Computed values

PBEsol run on PtMoS₃Se (Pm, monoclinic) finished: magnetization M = 0.00 μ_B/atom
vdW-DF-cx run on CrLaGe₃ (P6₃/mmc, hexagonal), under uniaxial strain of -1.5% in the [112̄0] direction finished: magnetization M = 0.27 μ_B/atom [experimental value: unstrained CrLaGe3 (hexagonal, P63/mmc): saturation moment per atom 0.25 μB]
PBEsol run on PtRuMn₆N₂ (P4/mmm, tetragonal), (001) plane strained biaxially by -1.5% (remark: doubtful) finished: magnetization M = 0.60 μ_B/atom
r2SCAN run on CoLiF₄ (P2₁/c, monoclinic), under uniaxial strain of -3% in the [100] direction (remark: not the ground state) finished: magnetization M = 0.67 μ_B/atom
PBE run on NiPtCoFe (P4mm, tetragonal) finished: magnetization M = 1.41 μ_B/atom [experimental value: NiPtCoFe (alloy, Fm-3m): saturation moment per atom 1.452 μB (50 K, isothermal magnetization)]
PBEsol run on beta-Fe2PO5 (I41/amd), -0.8% uniaxial strain along [001] finished: magnetization M = 0.00 μ_B/atom
PBE+U run on LaCr3B4O12 (R32) finished: magnetization M = 0.45 μ_B/atom
PBEsol run on L10 PdFe (P4/mmm, tetragonal) finished: magnetization M = 1.67 μ_B/atom [experimental value: Fe0.5Pd0.5 (alloy, Fm-3m): saturation moment per atom 1.604 μB]
PBE+U run on CrReSr₃O₇ (I4mm, tetragonal) finished: magnetization M = 0.00 μ_B/atom
PBEsol run on Co₂Mo (Fd3̄m, cubic), +1.5% uniaxial deformation along [001], cell otherwise fixed (remark: doubtful) finished: magnetization M = 0.49 μ_B/atom
revPBE run on MnPbCl₂I₂, 2D sheet, ε_biax = +1.2% in plane finished: magnetization M = 0.83 μ_B/atom
PBE run on RuTiBa₂O₆ (Pmm2, orthorhombic) finished: magnetization M = 0.06 μ_B/atom
r2SCAN run on NiCrSe₂ (P3̄m1, trigonal) finished: magnetization M = 0.50 μ_B/atom
PBE run on CoFe (R3̄m, rhombohedral) finished: magnetization M = 2.11 μ_B/atom [experimental value: CoFe (CuZn type, Pm-3m): saturation moment per atom 2.35 μB (0 K, ordered state)]
r2SCAN run on Co₅Fe₃ (Pmm2, orthorhombic), (010) plane strained biaxially by +1.6% finished: magnetization M = 2.03 μ_B/atom
PBE run on Ir₂MnCrB₂ (Amm2, orthorhombic) finished: magnetization M = 0.33 μ_B/atom
HSE06 run on MnCrO₄ (Cmmm, orthorhombic), under uniaxial strain of -2.25% in the [100] direction finished: magnetization M = 0.17 μ_B/atom [experimental value: unstrained Mn0.5Cr0.5O2 (alloy, orthorhombically distorted rutile, CaCl2 type, Pnnm): saturation moment per atom 0.107 μB]
PBEsol run on hcp Ni (P63/mmc) finished: magnetization M = 0.62 μ_B/atom [experimental value: Ni (fcc, Fm-3m): saturation moment per atom 0.6 μB]
WC run on VHfCu₂O₄ (P4/mmm, tetragonal) finished: magnetization M = 0.29 μ_B/atom
r2SCAN run on MnO (P4₂/mmc, tetragonal) (remark: not the ground state) finished: magnetization M = 1.78 μ_B/atom
PBE run on Pd₂CoMn (Pmmm, orthorhombic) finished: magnetization M = 0.00 μ_B/atom
PBE run on BiCe₂O₂ (I4/mmm, tetragonal) finished: magnetization M = 0.21 μ_B/atom
r2SCAN run on V₃AgCs₂F₁₂ (R3̄m, rhombohedral) finished: magnetization M = 0.33 μ_B/atom
PBE run on NiCdAg₃Se₄ (P4̄3m, cubic), alternating spin-up and spin-down (110) planes finished: magnetization M = 0.00 μ_B/atom